{"formula": "Y3Hg2Ga", "sg": "No. 123", "xc": "HSE12s", "K_0 [GPa]": 68}
{"formula": "Ca2RhNiZn", "sg": "No. 44", "xc": "PET-OMat-S (machine-learned potential)", "K_0 [GPa]": 66}
{"formula": "LiCuZnSnS2Se2", "sg": "P1", "xc": "GGA-PBEsol", "K_0 [GPa]": 54}
{"formula": "Na2ScSbS4", "sg": "No. 10", "xc": "MACE-MPA-0 (machine-learned potential)", "K_0 [GPa]": 44}
{"formula": "La2Sc3P4As", "sg": "No. 44", "xc": "GGA-PBEsol", "K_0 [GPa]": 86}
{"formula": "ZrS2", "sg": "No. 11", "xc": "r²SCAN", "K_0 [GPa]": 81, "expt.": "ZrS2 (P-3m1): bulk modulus = 32.7 GPa (powder, synchrotron XRD without pressure medium)"}
{"formula": "Cu3Ni3Sn2", "sg": "No. 69", "xc": "PET-OMat-S (machine-learned potential)", "K_0 [GPa]": 138}
{"formula": "pyrite-type RuS2", "sg": "Pa-3", "case": "at 3 GPa", "xc": "PET-OMAD-S (machine-learned potential)", "K_0 [GPa]": 191}
{"formula": "NaMgAsO4", "sg": "I-4", "xc": "MACE-MPA-0 (machine-learned potential)", "K_0 [GPa]": 44}
{"formula": "MgCdSeTe", "sg": "No. 9", "xc": "SevenNet-0+D3(BJ) (machine-learned potential)", "K_0 [GPa]": 44}
{"formula": "NaAlS2", "sg": "No. 166", "xc": "GGA-PBEsol", "K_0 [GPa]": 63}
{"formula": "Y2PtAg", "sg": "Fm-3m", "xc": "optPBE-vdW", "K_0 [GPa]": 90}